Calculated properties

NaAuBaTeSe in P2, uniaxially strained by -2.4% along [010], zero transverse strain
functional: M05-2X
theoretical VBM–CBM gap: 5.01 eV

TaPd2 in Cmcm, +0.8% biaxial strain parallel to (001)
functional: PBEsol
near-Fermi-level density of states (DOS, window half-width ≈ 0.2 eV): 0.666 states/eV per atom
energy difference ΔE with respect to the unstrained lattice: 2.869 meV per atom
mean biaxial stress (tension positive): 3.166 GPa

CdZn3S3Se in P3m1
functional: GLLB-SC
hole effective mass (harmonic mean over directions): 0.410 m₀

CdAu2Sn in Pm
functional: optB86b-vdW
remark: doubtful: it includes the strain energy of another functional's geometry
formation energy: -0.17 eV/atom

AgAl in P42/mmc
functional: r²SCAN
phonon-limited basal-plane resistivity at 300 K: 11.35 μΩ-cm
phonon contribution to the c-axis resistivity at 300 K: 8.408 μΩ-cm
total EPC strength λ: 0.460
electronic mean free path at T = 300 K: 11.26 nm

Co2Si in P-62m
functional: BEEF-vdW
magnetic moment: 0.59 Bohr magnetons per atom

Ag2InGa in P4/mmm, lattice fixed to that of Mg2InGa
functional: HSE06
near-Fermi-level density of states (DOS, window half-width ≈ 0.2 eV): 0.320 states/eV per atom

MoFe4 in Fmmm
functional: LDA
magnetic moment: 1.69 Bohr magnetons per atom

Bi2GeS in I-42d
functional: r²SCAN
volume: 34.3 Å^3/atom

CsCl-type TiRe
functional: r²SCAN+SOC
theoretical VBM–CBM gap: 0.00 eV

4H-ZnS in P63mc
functional: MN15
theoretical VBM–CBM gap: 4.91 eV
measured: band gap 3.85 eV (4H)

CsRbMg2P2 in P4mm
functional: PBEsol
theoretical E_g (direct): 1.558 eV

Ta2TiSiC4 in P3m1
functional: r²SCAN
volume: 12.9 Å^3/atom

Ag2TeI4 in I4/m
functional: r²SCAN
static relative permittivity: 11.2

Ca2LaTaO6 in R-3, at 5 GPa
functional: r²SCAN
lattice parameter along the a axis: 5.873 Å
length of lattice vector c: 14.01 Å
calculated density: 5.902 g/cc
avg. NN distance r_NN: 2.084 Å
minimum distance from Ca to its nearest neighbors: 2.277 Å
distance from calcium to the furthest atom in its first coordination sphere: 2.523 Å

CdHg2TeSSe in P21
functional: r²SCAN+D3(BJ)
volume: 29.4 Å^3/atom

CuGaTe2 in Cm
functional: BEEF-vdW
volume: 29.3 Å^3/atom

Pd3Al in P4/mbm
functional: LDA
remark: doubtful: it includes the strain energy of another functional's geometry
formation energy: -0.65 eV/atom

WRh2Al in P4/mmm
functional: r²SCAN
remark: doubtful: the average over energy may be far from the value at the Fermi level itself, and can even change the other way
near-Fermi-level density of states (DOS, window half-width ≈ 0.2 eV): 0.274 states/eV per atom
average band velocity magnitude at E_F: 6.691 10⁵ m/s

Ba3SrTa2O9 in P-3m1, -1.2% biaxial strain parallel to (10-10)
functional: PBEsol
remark: without LO-TO splitting
highest optical phonon frequency at Γ: 838 cm^-1

ZrS2 in Pbca
functional: r²SCAN
lowest zone-center optical phonon frequency (negative if imaginary): 64.98 cm^-1

chalcopyrite CuAlS2 in I-42d
functional: PET-OMAD-S (machine-learned potential)
remark: without LO-TO splitting
highest optical phonon frequency at Γ: 431 cm^-1
measured: highest zone-centre phonon 446 cm⁻¹ (single crystal, 300 K, Raman scattering)

AuLi3 in Pm-3m
functional: r²SCAN
remark: doubtful
average band velocity magnitude at E_F: 7.391 10⁵ m/s

FeRuRhGe in F-43m
functional: HSE06
magnetic moment: 1.25 Bohr magnetons per atom